[DFT (LDA)] monoclinic Co₃PtGe₂Si₂ [#6]: density of states within about 0.2 eV of the Fermi energy = 0.408 states/eV per atom
[AM05] vacancy-ordered double perovskite WCs₂Cl₆ [#225]: cell volume per atom = 32 Å³/atom; vs experiment: volume = 29.87 Å³/atom (293 K, diffraction)
[rSCAN] B2 AlNi [#221]: density of states within about 0.2 eV of the Fermi energy = 0.395 states/eV per atom, average band velocity magnitude at E_F = 7.650 10⁵ m/s
[DFT-PBE] monoclinic Sn₄Cu₃Au₄Pd [#12], uniaxially strained by -1.6% along [010]: density of states within about 0.4 eV of the Fermi energy = 0.351 states/eV per atom, strain energy = 1.567 meV/atom, stress along the uniaxial loading direction (positive for tension) = -1.492 GPa